Computed values

Calculations on N2S6O4 [P1] with PBE+D3 yield a calculated density of 2.12 g/cm³. With r2SCAN, we obtain for NiAs-type VP [P6_3/mmc] a calculated density of 4.86 g/cm³, a ΔE vs. competing phases of -69 meV/atom, a cohesive energy of 4.95 eV/atom and a DOS(EF) of 0.38 per eV per atom. Experimentally, it has a density of 4.7 g/cm³ (NiAs type, 298 K). Calculations on rocksalt ScN (spin-restricted) with r2SCAN yield an elastic shear modulus of 169 GPa and a Young's modulus of elasticity of 401 GPa. Calculations on chalcopyrite SnZnN2 with r2SCAN yield a calculated density of 6.52 g/cm³ and a ΔE vs. competing phases of 7 meV/atom. Calculations on BiSI [Pnma] with PBE yield a total magnetic moment per atom of 0.00 μB/atom. With r2SCAN, we obtain for CrNaSe2 [R-3m] a V/N of 20.7 Å³ per atom. In experiments on it, the volume is 20.34 Å³/atom (4 K, diffraction). With PBE, we obtain for TiOS [Pmmn] a total magnetic moment per atom of 0.00 μB/atom. With r2SCAN, we obtain for IrBiLaO6 [P-1] a V/N of 14.4 Å³ per atom. With HSE06, we obtain for KTaS3 [Pna21] a calculated smallest direct gap of 0.78 eV. Calculations on WBa2RaO6 [I4/m] with r2SCAN yield a total magnetic moment per atom of 0.00 μB/atom. Calculations on CsTl4F5 [I-4] with r2SCAN yield a total magnetic moment per atom of 0.00 μB/atom. Calculations on RuNi2Li3O6 [C2/m] with r2SCAN+U yield a calculated density of 5.14 g/cm³ and a ΔE vs. competing phases of -1 meV/atom.